compound & space group & case & experiment & theory & remark & result \\
\hline
Ba$_2$BiO$_6$Os & R$\bar{3}$ & +1.5% uniaxial deformation along [1$\bar{1}$00], cell otherwise fixed & - & r2SCAN+D3(BJ) & not the ground state & largest spin moment on one atom 1.630 μB; energy relative to the unstrained cell 2.089 meV/atom; uniaxial stress, positive in tension 2.994 GPa \\
B1 AsIn & - & +1% (001) biaxial strain & unstrained AsIn (F-43m): volume 27.79 Å³/atom (diffraction) & r²SCAN & - & volume 23.3 Å³ per atom \\
Ga3Al2As4Sb & R3m & - & - & TM & doubtful: the cell isn't fully relaxed & volume 23.7 Å³ per atom \\
YScS2 & P4/mmm & - & - & PBEsol & - & density of states within about 0.4 eV of the Fermi level 0.494 states/eV per atom; shear modulus (Hill average) 51.87 GPa; Young's modulus (Hill average) 133.7 GPa; highest zone-centre vibration of the computed cell 345.0 cm⁻¹; energy of mixing from ScS and YS in the Fm-3m structure 41.74 meV/atom; Poisson's ratio (Hill average) 0.288 \\
MgO$_2$Zn & P4/nmm & uniaxial strain ε = +3% along [100] & - & PET-OMAD-S (machine-learned potential) & - & mean lattice thermal conductivity at 300 K 7.665 W/(m K); lattice thermal conductivity across the c axis at 300 K 7.754 W/(m K); lattice thermal conductivity along the c axis at 300 K 7.487 W/(m K); mean lattice thermal conductivity at 300 K with a single isotope of each element 7.757 W/(m K) \\
In$_2$PbS$_2$Te$_2$ & R3m & - & - & vdW-DF3-opt2 & - & formation energy -0.41 eV per atom \\
Ag$_2$Ca$_3$Ga & P4/mmm & - & - & r²SCAN & - & volume 24.8 Å³ per atom \\
Pd$_3$S & Cmcm & - & - & PBEsol & - & volume 15.2 Å³ per atom \\
CGaLi & F$\bar{4}$3m & lattice parameters set to LiAlC values & - & LC-ωPBE & - & calculated smallest direct gap 8.224 eV \\
F$_6$MgPb & R$\bar{3}$ & lattice parameters set to CdPbF$_6$ values & - & r²SCAN & - & lowest optical phonon at the zone centre (negative if imaginary) 84.50 cm⁻¹; mean electronic relative permittivity 2.179; long-wavelength refractive index (mean over directions) 1.476; birefringence (extraordinary less ordinary index) 0.023 \\
Ca$_3$N$_2$OZn & P4/mmm & - & - & HSE06 & - & density 3.528 g/cm³; mean distance to the nearest neighbour 2.125 Å; lattice constant a 3.532 Å; lattice constant c 8.664 Å; mean distance from the Ca site to its first shell of neighbours 2.475 Å \\
Cs$_6$OTe$_2$ & P$\bar{3}$m1 & - & - & PET-OMat-S (machine-learned potential) & - & elastic constant C44 3.74 GPa; Poisson's ratio (Hill average) 0.303; longitudinal speed of sound in a polycrystal 2.060 km/s; transverse speed of sound in a polycrystal 1.095 km/s; elastic Debye temperature 102.5 K \\
HLi & R3m & - & HLi (Fm-3m): volume 8.16 Å³/atom (diffraction) & HSE06 & - & volume 8.1 Å³ per atom \\
Al$_2$BaO$_6$Sn & P$\bar{3}$m1 & - & - & rVV10 & - & lowest optical phonon at the zone centre (negative if imaginary) 73.57 cm⁻¹ \\
InO$_4$V & I4$_1$/a & - & - & r²SCAN & - & mean electronic relative permittivity 5.313; long-wavelength refractive index (mean over directions) 2.305; birefringence (extraordinary less ordinary index) -0.144 \\
AuO$_2$Y$_2$ & I4/mmm & - & - & MS0 & - & formation energy -2.82 eV per atom \\
AlCu$_2$InS$_3$Se & P1 & - & - & PBEsol & - & hole mass (harmonic mean over directions) 0.389 m_e; shear modulus (Hill average) 29.23 GPa; Young's modulus (Hill average) 78.05 GPa; highest zone-centre vibration of the computed cell 415.6 cm⁻¹; energy of mixing from Cu2InAlS4 and Cu2InAlSe4 in the I-4 structure 3.222 meV/atom; Poisson's ratio (Hill average) 0.335 \\
LaN$_2$Ti & R$\bar{3}$m & - & - & r²SCAN & - & phonon-limited resistivity at 300 K 31.8 μΩ cm \\
CaCdF2Cl2 & P2/m & - & - & LDA & - & electron effective mass 0.46 electron masses \\
Ca$_2$MgS$_3$ & P$\bar{3}$m1 & - & - & HLE17 & - & electron effective mass 0.58 electron masses \\
P$_2$Ru$_2$Y & I4/mmm & - & - & PET-OMat-S (machine-learned potential) & - & volume 15.7 Å³ per atom \\
Zr3Cu4Si2 & P-62m & - & - & r²SCAN & - & calculated band gap 0.00 eV \\
AgCl$_4$Cu$_3$ & I$\bar{4}$2m & - & - & HSE06 & - & calculated band gap 2.19 eV \\
Cl$_5$Fr$_2$OW & I4mm & external pressure of 8 GPa & - & PBEsol & without LO-TO splitting & highest zone-center phonon 934 cm⁻¹ \\
AgNiV$_6$ & Pm$\bar{3}$ & - & - & LDA & - & volume 12.7 Å³ per atom \\
ZrMoSe3Te & P3m1 & +0.5% biaxial strain in the (0001) plane & - & TPSS & - & calculated band gap 0.00 eV \\
Li$_4$NbO$_{12}$Ta$_3$ & Im$\bar{3}$m & - & - & vdW-DF2 & doubtful & electron effective mass 0.45 electron masses \\
CGaTi$_3$ & Cmcm & uniaxial strain ε = -1.6% along [001] & - & MACE-MPA-0 (machine-learned potential) & - & energy relative to the unstrained cell 2.009 meV/atom; uniaxial stress, positive in tension -2.812 GPa \\
KLiO$_6$Ta$_2$ & Fm$\bar{3}$m & - & - & PBEsol & - & mean electronic relative permittivity 5.412; long-wavelength refractive index (mean over directions) 2.326; birefringence (extraordinary less ordinary index) 0.000 \\
In$_3$Zr$_5$ & Cmmm & - & - & r²SCAN & - & lowest optical phonon at the zone centre (negative if imaginary) 17.55 cm⁻¹ \\
Al$_6$As$_5$Bi$_2$Ga & R3m & - & - & PBEsol & without LO-TO splitting & highest zone-center phonon 358 cm⁻¹ \\
BaF$_6$Pd & Fm$\bar{3}$m & - & - & evGW0@PBEsol & - & calculated band gap 6.82 eV \\